Computed values

Within r²SCAN, Mg6Li2Si3 [Immm] is found to have a hyperbolic window width ΔE of 0.00 eV, a C*_ab of 10, a lightness L* of 75, a CIELAB a* of -1, a colour coordinate b* of -10 and a minimum plasma energy over polarizations of 4.67 eV.
AlRh2Si [Fm-3m] was studied in PBE, where its volume equals 13.3 Å³/atom.
Within PBEsol, SnIn4 [I4/m] is found to have a volume of 25.8 Å³/atom.
Within r²SCAN, Ti2BiLiO6 [P1] is found to have a formation energy of -2.65 eV/atom.
Within r²SCAN+rVV10, RbW4S8 [P-1] is found to have a degree of current spin polarization (negative when minority-spin dominated) of 0.0 %, a r.m.s. velocity on the Fermi surface of 4.45 10⁵ m/s, a smallest principal value of the plasma frequency tensor of 0.09 eV, a ρλ product of 89.1 10⁻¹⁶ Ω m², a ρλ figure of merit along the optimum axis of 30.5 10⁻¹⁶ Ω m² and a Drude plasma energy (maximum over directions) of 2.71 eV.
Experimentally, KH2PO4 (I-42d) has a formation enthalpy of -1568.3 kJ/mol (298 K). Within r²SCAN+rVV10, KH2PO4 [I4cm] is found to have a formation energy of -1.96 eV/atom.
In experiments on Pt5Ba (P6/mmm), the density is 16.21 g/cm³ (CaCu5 type, X-ray density, X-ray powder diffraction). Pt5Ba [P6/mmm] was studied in r²SCAN, where its density ρ equals 15.90 g/cm3, its energy relative to the most stable decomposition products equals -90 meV per atom, its cohesive energy E_c equals 5.64 eV/atom and its DOS at the Fermi level equals 0.50 per eV per atom.
Ag5Cu3S4 [R-3m] was studied in r²SCAN, where its optical dielectric constant equals 9.23, its frequency of the lowest Γ-point optical mode equals -25 cm^-1 and its ω_max(Γ) with LO–TO splitting equals 397 cm^-1.
Within r²SCAN+rVV10, VNbS4Br4 [C2] is found to have a volume of 23.6 Å³/atom.
Within r²SCAN, PtPd [P6_3/mmc] is found to have a volume of 15.1 Å³/atom.
SnSc3C [Pm-3m] was studied in r²SCAN, where its spectral width of the transparent region above the lowest plasmon frequency equals 0.25 eV, its hyperbolic window width ΔE equals 0.00 eV, its C*_ab equals 5, its lightness L* equals 73, its CIELAB a* equals 0.00 and its colour coordinate b* equals 5.
Within r²SCAN, SbAsO4 [Pnma] is found to have a density ρ of 4.68 g/cm3, an energy relative to the most stable decomposition products of 37 meV per atom and a cohesive energy E_c of 4.15 eV/atom.
Within r²SCAN, ThGaN [Cmcm] is found to have a net magnetic moment μ of 0.00 μB per atom.
Hg3SO4 [Cm] was studied in r²SCAN+rVV10, where its net magnetic moment μ equals 0.00 μB per atom.
PtBeSi [Pnma] was studied in r²SCAN, where its integrated solar absorptance A_sol of an optically flat surface equals 48 %, its plasmonic figure of merit −ε′/ε″ at 532 nm equals 0.00, its reflectance at 532 nm equals 42 %, its visible light transmission (VLT) at 10 nm film thickness equals 34 % and its polarised reflectance contrast ΔR at 532 nm equals 15 points.
Ni2CeLiP2 [P-3m1] was studied in r²SCAN, where its volume equals 14.3 Å³/atom.
As measured, KCd6P7O24 (P21/m) has a volume of 12.64 Å³/atom (293 K, diffraction). Within r²SCAN, KCd6P7O24 [P2_1/m] is found to have a volume of 12.8 Å³/atom.
CsGeIO6 [P312] was studied in r²SCAN, where its formation energy equals -1.15 eV/atom.
TlPSe2S [Immm] was studied in r²SCAN (remark: without LO-TO splitting), where its highest optical phonon frequency at Γ equals 514 cm^-1.
Within PBEsol, ordered Sr0.5Ca0.5AgBi [P2_1/m] is found to have a volume of 27.2 Å³/atom.
In the lab, MnO2 (P42/mnm) shows a volume of 9.25 Å³/atom (diffraction). beta-MnO2 [P42/mnm] was studied in a learned potential, at 300 K with vibrations, on a structure that the potential relaxed and DFT didn't, where its volume at 300 K from a machine-learned potential including vibrational effects equals 9.27 Å³/atom.
Within HSE06, VMnTl2I6 [Fm-3m] is found to have a calculated band-gap energy of 2.49 eV.
Within PBEsol, PtPd2 [Immm] is found to have a calculated band-gap energy of 0.00 eV.
SnTiO4 [Pc] was studied in r²SCAN, where its net magnetic moment μ equals 0.00 μB per atom.
Within r²SCAN, OsB [P-6m2] is found to have a phonon-limited resistivity at 300 K along the most conductive direction (r2SCAN) of 6.40 uOhm cm, a ρ_max/ρ_min over crystal directions in r2SCAN of 2.12, a phonon contribution to the resistivity at 77 K (Ziman formula, r2SCAN meta-GGA) of 0.80 uOhm cm, a r2SCAN relative temperature coefficient of the electron-phonon resistivity, d(ln ρ)/dT, at 300 K of 0.42 % per K, a r2SCAN Drude scattering time τ at 300 K of 14.6 fs and a ħω_p (r²SCAN) of 6.56 eV.
SnAlLiS4 [I-4] was studied in r²SCAN, where its formation energy equals -1.02 eV/atom.
Within AMSET in r²SCAN with spin-orbit coupling, MgIBr [P3m1] (temperature: 300, carriers: holes, doping: 19) is found to have a μ_h (AMSET, 300 K) of 16 cm2/V·s and an AMSET thermopower at 300 K for 10¹⁹ cm⁻³ hole doping of 335 μV K⁻¹.
Sr2(C2HO4)2(C2O4)·2H2O [P2_1/c] was studied in r²SCAN, where its density ρ equals 2.59 g/cm3, its energy relative to the most stable decomposition products equals 54 meV per atom and its cohesive energy E_c equals 5.21 eV/atom.
Within r²SCAN, LaGeAsO6 [P312] (temperature: 300, grain: 20) is found to have a κ_L along the highest-κ direction at 300 K (r2SCAN, BTE) of 11.29 W/m·K, a directionally averaged lattice thermal conductivity κ_l at 300 K for a monoisotopic composition (Peierls–Boltzmann equation, r2SCAN) of 10.15 W/m·K, a four-phonon scattering rate of heat-carrying phonons normalized to their total rate at 300 K (Boltzmann equation, r2SCAN functional) of 4 % and a phonon mean free path at which the normalized cumulative κ_L reaches 0.5 (BTE with r2SCAN, T = 300 K) of 23.4 nm.
Experimentally, AuCl (I41/amd) has a density of 7.6 g/cm³ and a cohesive energy of 526 kJ/mol (heats of formation). AuCl [I4_1/amd] was studied in r²SCAN+rVV10, where its density ρ equals 7.95 g/cm3, its energy relative to the most stable decomposition products equals 10 meV per atom and its cohesive energy E_c equals 2.87 eV/atom.
Within r²SCAN, Cu2ThSi2 [I4/mmm] is found to have a formation energy of -0.60 eV/atom.
MgB4 [Pnma] was studied in r²SCAN (remark: without LO-TO splitting), where its highest optical phonon frequency at Γ equals 1130 cm^-1.